Calculated properties

DFT-LDA predicts that BaAu3B2 in P6/mmm, #191 has a DOS within ~0.2 eV of EF of 0.383 states/eV per atom.
PET-OMAD-S (machine-learned potential) predicts that Nb2H in C2/m, #12 has a frequency of the lowest Γ-point optical mode (negative values denote imaginary frequencies) of 124.7 cm^-1.
HSE predicts that Y4Al2O in I4/mmm has an atomic volume of 24.1 Å³/atom.
r2SCAN0 predicts that Cs2Ni2CoS4 in Fmmm has a largest atomic spin magnetic moment of 1.125 Bohr magnetons.
GGA-PBEsol gives Y2ScAlO6 in R-3, #148 a static k value of 26.0.
GGA-PBEsol predicts that Mg2ZnO3 in Immm, #71 (at 4 GPa) (remark: without LO-TO splitting) has a highest phonon wavenumber at q = 0 (without LO–TO splitting) of 504 cm^-1.
MACE-MPA-0 (machine-learned potential) gives GaInPSb in I212121 (remark: without LO-TO splitting) a highest phonon wavenumber at q = 0 (without LO–TO splitting) of 307 cm^-1.
rVV10 predicts that Cu2Bi2O2SSe in P4mm, #99 (+2.4% uniaxial strain along [001]) has a calculated min. direct gap of 0.450 eV. When unstrained BiCuOS0.5Se0.5 (alloy, P4/nmm) is measured, the band gap is 0.89 eV (infrared diffuse reflectance).
optB88-vdW gives zinc silicon nitride in R3m, #160 an electron effective mass m* of 0.23 m_0.
r2SCAN+D3(BJ) gives CsCdAs in C2/m, #12 (remark: doubtful) a hole conductivity effective mass (directional harmonic mean) of 0.410 m_0.
SevenNet-0 (machine-learned potential) gives PbTiTeO6 in P312 a stiffness matrix element C44 of 30.36 GPa, a Poisson's ratio from the Hill-averaged bulk and shear moduli of 0.314, a polycrystalline P-wave velocity of 4.670 km s⁻¹, a transverse acoustic velocity vT in polycrystalline form of 2.430 km s⁻¹ and a Debye temperature from elastic constants of 331.6 K.
HSE gives vacancy-ordered double perovskite Rb2HfCl6 in Fm-3m a calculated Eg of 5.56 eV.
optB86b-vdW gives SnMoO4 in I41md, #109 (remark: not the ground state) a DOS within ~0.4 eV of EF of 0.267 states/eV per atom, a spin polarization P close to the Fermi level of 39.52 % and a largest atomic spin magnetic moment of 1.692 Bohr magnetons.
HSE gives AuInSTe in Cc, #9 a calculated min. direct gap of 2.883 eV.
PET-OMAD-S (machine-learned potential) gives Mo2CuAl in I4/mmm, #139 an E_f of 0.03 eV/atom.
GGA-PBEsol gives Sr2SiGeO6 in P21 a static k value of 11.0.